Simulation summary

Crystal, Space group, System, lab value, Method, Atomic volume [Å³/atom]
Al4P3As, No. 166, -, -, GFN1-xTB (tight binding), 17.1
Ga3In3N5As, No. 156, -, -, PBEsol, 14.9
AgInAu, No. 166, -, -, MACE-MPA-0 (machine-learned potential), 23.2
HgBa2S2Br2, No. 12, -, -, mBEEF, 39.7
InGaAl2N4, C2/m, at 12 GPa, -, PBE0, 9.2
Ru2YbP2, No. 139, -, -, HISS, 15.6
Ta2SnS4Se2, No. 12, -, -, HSE06+D3(BJ), 20.1
CoCa2O3, No. 71, -, CoCa2O3 (Cm): volume 19.71 Å³/atom (diffraction), HSE06, 12.3